{"compound": "an isolated pair of neutral N and Ti atoms", "system": "lowest electronic state found, relative to the separate atoms", "method": "scalar-relativistic LDA", "remark": "not checked against measurements", "potential energy of interaction with the atoms 0.35 Å apart [eV]": 956.0, "potential energy of interaction with the atoms 0.4 Å apart [eV]": 691.5, "potential energy of interaction with the atoms 0.45 Å apart [eV]": 513.3, "potential energy of interaction with the atoms 0.5 Å apart [eV]": 382.3, "potential energy of interaction with the atoms 0.6 Å apart [eV]": 207.1, "potential energy of interaction with the atoms 0.7 Å apart [eV]": 111.1}
{"compound": "amorphous Ga-Zn oxide (Ga:Zn = 5:1)", "system": "O atom (neighbours Ga at 1.85 Å (which has 4 O), Zn at 1.88 Å (4 O), Zn at 1.91 Å (5 O); 5.19 Å from the defect) at an O vacancy holding one H (charge 0; as H on metal; the missing O was bonded to 3 Ga; nearest metals Ga at 1.8 Å, Ga at 1.9 Å, Ga at 2.3 Å, Ga at 2.9 Å and Ga at 3.3 Å)", "method": "LAK on r2SCAN geometries", "remark": "a learned potential made the glass; this form is never the stable one in HSE06", "spin-up minus spin-down s-electron count in the atomic PAW sphere [electrons]": 0.009, "p spin population ρp inside the atom's PAW sphere [electrons]": 0.077}
{"compound": "AlH2(acac)(ads) on Cu(111)", "system": "acac: acetylacetonate", "method": "rev-vdW-DF2", "remark": "this method missed its lab check; some starts fell apart, so it may be short-lived", "adsorbate binding energy (negative = attractive) [eV]": -1.41, "energy of formation from Al(s), CH4(g), H2O(g) and H2(g) [eV]": 2.83}
{"compound": "WC-type niobium nitride", "method": "RPBE", "a [Å]": 2.975, "lattice parameter c [Å]": 2.896, "experiment": "a = 2.94, c = 2.79 Å (diffraction)"}
{"compound": "W (110), bare", "system": "reaction Mo(NMe2)4 → C8H23MoN4* + H* (by C-H scission; Mo(NMe2)4 = tetrakis(dimethylamido)molybdenum) at a full inhibitor layer of aniline (bound by aniline → C6H6N* + ½ H2; 2.0 per nm²), 1.48 nm² supercell, gas pressure 10 Pa", "method": "transition-state theory on r2SCAN+rVV10", "remark": "not checked against measurements; an unconfirmed saddle; assumes that the H is carried off; with estimated vibrations", "log10(r_net / s⁻¹) per site at 150 °C, competing reactions neglected": -1.3, "log10(r_net / s⁻¹) per site at 250 °C, competing reactions neglected": -2.3, "log10(r_net / s⁻¹) per site at 350 °C, competing reactions neglected": -2.9}
{"compound": "SiCHCH2(ads) → CH2CH(ads) + Si(ads) on Al-terminated θ-phase CuAl2(001)", "method": "r2SCAN+rVV10//rev-vdW-DF2", "remark": "the same calculation in rev-vdW-DF2 missed its lab check; the surface itself rearranges", "energy barrier for the surface reaction from the adsorbed initial state [eV]": 0.55}
{"compound": "the aqueous equilibrium [MoO2(C4H4O6)(OH)(H2O)]⁻ ⇌ [MoO2(C4H3O6)(OH)(H2O)]²⁻ + H⁺", "system": "ligand, in any protonation state: L-tartrate", "method": "ωB97M-V/SMD//B3LYP-D4 with 12 explicit outer waters", "remark": "this method missed its lab check; the method's mean absolute error on like measurements is 1.6 log units", "dissociation constant (pKa, 25 °C)": 0.2, "standard-state reaction Gibbs free energy (25 °C) [kJ mol⁻¹]": 1.3}
{"compound": "reaction Pt(PF3)4(g) + 1/3 Si3H8(g) → PtSi(s) + 4 PF3(g) + 4/3 H2(g)", "method": "r2SCAN+rVV10//rev-vdW-DF2", "remark": "this method missed its lab check, putting depositions too far uphill", "reaction energy without zero-point or thermal corrections [eV]": 0.90, "reaction Gibbs energy at 200 °C with all gaseous species at partial pressures of 1 bar [eV]": -2.13, "reaction Gibbs energy at 300 °C with all gaseous species at partial pressures of 1 bar [eV]": -2.70, "reaction Gibbs energy at 400 °C with all gaseous species at partial pressures of 1 bar [eV]": -3.25}
{"compound": "the gas-phase dissociative electron attachment e⁻ + C2F3Br → CF2CBr + F⁻", "system": "parent molecule: bromotrifluoroethylene", "method": "r2SCAN-D4//ωB97X-D3(BJ)", "remark": "not checked against measurements", "thermochemical threshold at 0 K [eV]": 1.58}
{"compound": "Cl at a subsurface interstitial site of Si-terminated tetragonal MoSi2(112)", "system": "Cl coverage of 1.2 atoms/nm², most favorable site at most 2.15 Å beneath the surface", "method": "rev-vdW-DF2", "remark": "a host atom moved far off its site; metastable, as a structure with a displaced host atom lies over 1 eV lower", "maximum host-atom displacement Δr_max [Å]": 1.39, "host strain energy E_strain [eV]": 5.57}
{"compound": "fourth transition state in the aqueous cleavage of the Ge-O bond of GeCl2(OH)-OGeH3 (a cluster model of GeO2) by OH⁻", "system": "3 further explicit waters, etchant at 1 mol/L, associative path; at this point: Ge-O breaks", "method": "B3LYP-D4/C-PCM", "Ge(central)–O(leaving) bond length [Å]": 2.806, "absolute value of the imaginary frequency [cm-1]": 69}
{"compound": "CsCl-type PdCa", "system": "r2SCAN-optimized geometry", "method": "DFT (r2SCAN)", "ρ₀ × λ, isotropic constant electron mean free path [×10⁻¹⁶ Ω m²]": 17.1}